Calculated properties

* SnGeO4 (Pmn21): HSE06@PBE computed band-gap energy 2.37 eV
* Al2NP(11-20) slab (R3m), thickness t = 10.3 Å: rSCAN computed band-gap energy 1.15 eV
* GeSiC2 (P3m1): HSE06@PBE computed band-gap energy 3.17 eV
* Ti2Pd3(001) slab (Cmcm), thickness t = 6.8 Å: r2SCAN meta-GGA computed band-gap energy 0.00 eV
* LiNiOS (R3m), (11-20) surface, 9.1 Å film: DFT (PBE) computed band-gap energy 0.00 eV
* LaO (Fm-3m), (110) surface, 9.0 Å film: PBE+D4 computed band-gap energy 0.00 eV [experimental value: bulk LaO (NaCl type, Fm-3m): band gap = 0 eV (metallic, no gap)]
* TiGaO3 (R3c): DFT (PBEsol) computed band-gap energy 0.00 eV
* cubic GeTe (Fm-3m), (100) surface, 6.0 Å film: DFT (PBEsol) (remark: doubtful: the cells may differ in a second way, such as a distortion that only some of them made, so their differences needn't come from the stated change) computed band-gap energy 0.60 eV [experimental value: bulk GeTe (distorted rock salt, R3m): band gap = 0.6 eV]
* Sc2Ge2S5 (P-3m1): rev-vdW-DF2 computed band-gap energy 0.94 eV
* YGaAl2O6 (R3): HSE06@PBE computed band-gap energy 6.11 eV
* InGaN2 (P3m1): HSE06@PBE computed band-gap energy 1.16 eV [experimental value: In0.5Ga0.5N (alloy, wurtzite, P63mc): band gap = 1.75 eV (film, 295 K, optical absorption)]
* KH (Fm-3m), (001) surface, 22.4 Å film: HSE06 hybrid DFT (remark: doubtful: the cell, or its vacuum, may be too small for this result) computed band-gap energy 3.82 eV
* Cd5S4Se (Imm2): DFT (PBE) computed band-gap energy 0.95 eV
* indium nitride(10-10) slab, thickness t = 6.2 Å: DFT (PBEsol) computed band-gap energy 0.80 eV [experimental value: bulk InN (P63mc): band gap = 0.7 eV (photoluminescence)]
* boron nitride (Fmm2), isolated sheet, thickness of 3 layers: r2SCAN meta-GGA computed band-gap energy 4.39 eV [experimental value: BN (hexagonal, P63/mmc): band gap = 5.9 eV (monolayer, 298 K, approximate value)]
* CdHgSSe (R3m), (11-20) surface, 8.5 Å film: MS2 computed band-gap energy 1.25 eV
* SnGeSe2 (Pmc21): HSE06@PBE computed band-gap energy 0.99 eV
* InGaSTe (Pmn21), (100) surface, 8.2 Å film: HSE06@PBE computed band-gap energy 0.90 eV
* B4 magnesium oxide(10-10) slab, thickness t = 14.3 Å: r2SCAN+D3(BJ) computed band-gap energy 3.51 eV [experimental value: bulk MgO (phase not stated): band gap = 7.8 eV (bulk value, approximate)]
* MgPbSSe(11-20) slab (R3m), thickness t = 4.0 Å: HSE06@PBE computed band-gap energy 3.29 eV
* 2H-WSSe (P63mc), sheet, 1 layer: HSE06 hybrid DFT computed band-gap energy 2.19 eV [experimental value: WSSe (P3m1): optical gap = 1.89 eV (film, 1 layer, 4 K, reflectance contrast and photoluminescence)]
* Sn2Ge2SeTe3 (Pm), isolated sheet, thickness 1 layer: HSE06@PBE (remark: doubtful: the step to a band edge, which was taken from another method's bands, may not hold here) computed band-gap energy 0.61 eV
* face-centered cubic titanium(001) slab, thickness t = 16.2 Å: DFT (PBEsol) computed band-gap energy 0.00 eV [experimental value: bulk Ti (hexagonal): band gap = 0 eV (a metal, no gap)]
* BaSrF4(11-20) slab (R-3m), thickness t = 4.3 Å: DFT (PBEsol) computed band-gap energy 5.82 eV
* GaAl3PAs3(010) slab (Cm), thickness t = 4.0 Å: HSE06@PBE computed band-gap energy 2.61 eV
* InGaAl2N4 (I-4): HSEsol computed band-gap energy 3.27 eV
* InGaAlSb3(100) slab (Imm2), thickness t = 8.9 Å: PBE+D3 computed band-gap energy 0.72 eV
* MoAl5(10-10) slab (P6322), thickness t = 12.7 Å: DFT-LDA computed band-gap energy 0.00 eV
* As2Se3 (C2/m), sheet, 2 layers: HSE06 hybrid DFT computed band-gap energy 1.23 eV [experimental value: bulk As2Se3 (amorphous): optical gap = 1.76 eV (Tauc plot)]
* zinc-blende aluminum phosphide: GW (G₀W₀@PBE) computed band-gap energy 2.24 eV [experimental value: band gap = 2.43 eV]
* ZnHfO3 (R3c): HSE06@PBE computed band-gap energy 5.14 eV
* In3GaN4 (Cm): PBEsol+D3(BJ) computed band-gap energy 0.00 eV